DFT results

trigonal B4P2AsSb [P3m1]
functional: r²SCAN
modulus of rigidity (Hill average): 133.3 GPa
polycrystalline Young's modulus (Hill): 303.9 GPa
c11: 333.6 GPa
c12: 52.77 GPa
c13: 24.66 GPa

monoclinic Co3FeSi2 [Cm], Cm chemical order, 38% hetero-pairs
functional: PET-OMat-S (machine-learned potential)
modulus of rigidity (Hill average): 58.54 GPa
polycrystalline Young's modulus (Hill): 160.0 GPa
ω_max(Γ) of the simulation cell: 386.5 cm^-1
Poisson's ratio νH in the Hill approximation: 0.367
polycrystalline longitudinal sound velocity: 6.136 km/s
S-wave velocity of the polycrystalline material: 2.814 km/s

RbAg2AuS2 [C2/c]
functional: MACE-MPA-0 (machine-learned potential)
modulus of rigidity (Hill average): 4.47 GPa
polycrystalline Young's modulus (Hill): 11.81 GPa
ω_max(Γ) of the simulation cell: 358.0 cm^-1
relative energy vs. the C2/m ordering with 67% heteroatomic pairs: -0.552 meV per atom
Poisson's ratio νH in the Hill approximation: 0.321
polycrystalline longitudinal sound velocity: 1.835 km/s

rock-salt RbCl [Fm-3m]
functional: PBEsol
modulus of rigidity (Hill average): 8.45 GPa
polycrystalline Young's modulus (Hill): 21.69 GPa
c11: 39.43 GPa
c12: 5.40 GPa
c44: 5.07 GPa
observed: shear modulus 7.5 GPa (cubic, polycrystal, 293 K), Young's modulus 19 GPa (polycrystal, 298 K), C11 36.3 GPa (rock salt, single crystal), C12 6.2 GPa (single crystal, 300 K), C44 4.68 GPa

cubic RhTiLiGe [F-43m], using the LiHfRhGe cell parameters
functional: PET-OMAD-S (machine-learned potential)
modulus of rigidity (Hill average): 47.57 GPa
polycrystalline Young's modulus (Hill): 123.2 GPa
c11: 131.9 GPa
c12: 83.79 GPa
c44: 74.87 GPa
Poisson's ratio νH in the Hill approximation: 0.294

trigonal ScHgCsF6 [P312]
functional: PET-MAD-S 1.6 (machine-learned potential)
modulus of rigidity (Hill average): 7.23 GPa
polycrystalline Young's modulus (Hill): 19.92 GPa
c11: 50.00 GPa
c12: 38.65 GPa
c13: 17.85 GPa
c33: 26.01 GPa

monoclinic CoCl3 [C2/m]
functional: rev-vdW-DF2
modulus of rigidity (Hill average): 16.19 GPa
polycrystalline Young's modulus (Hill): 41.07 GPa
Poisson's ratio νH in the Hill approximation: 0.268

rhombohedral AgW6Se8 [R-3], using the Cr6AgSe8 cell parameters
functional: SevenNet-l3i5 (machine-learned potential)
modulus of rigidity (Hill average): 19.37 GPa
polycrystalline Young's modulus (Hill): 54.54 GPa
c11: 102.1 GPa
c12: 67.46 GPa
c13: 97.99 GPa
c33: 290.6 GPa

MgZn4O5 [Immm]
functional: rigid-ion Morse (force field)
modulus of rigidity (Hill average): 111.0 GPa
polycrystalline Young's modulus (Hill): 277.6 GPa
Poisson's ratio νH in the Hill approximation: 0.251
polycrystalline longitudinal sound velocity: 7.088 km/s
S-wave velocity of the polycrystalline material: 4.087 km/s
θD from elastic constants: 646.0 K

tetragonal CdRhSr2N [P4/mmm], using the Sr2RhZnN cell parameters
functional: MACE-MPA-0 (machine-learned potential)
modulus of rigidity (Hill average): 26.88 GPa
polycrystalline Young's modulus (Hill): 69.57 GPa
c11: 93.71 GPa
c12: 8.55 GPa
c13: 42.59 GPa
c33: 183.0 GPa

Co5Zn3 [Cmmm]
functional: MACE-MPA-0 (machine-learned potential)
modulus of rigidity (Hill average): 44.92 GPa
polycrystalline Young's modulus (Hill): 123.3 GPa
Poisson's ratio νH in the Hill approximation: 0.373
polycrystalline longitudinal sound velocity: 5.088 km/s
S-wave velocity of the polycrystalline material: 2.289 km/s
θD from elastic constants: 336.8 K

triclinic C7H7BrO4 [P-1]
functional: SevenNet-0+D3(BJ) (machine-learned potential)
modulus of rigidity (Hill average): 3.33 GPa
polycrystalline Young's modulus (Hill): 8.94 GPa
Poisson's ratio νH in the Hill approximation: 0.341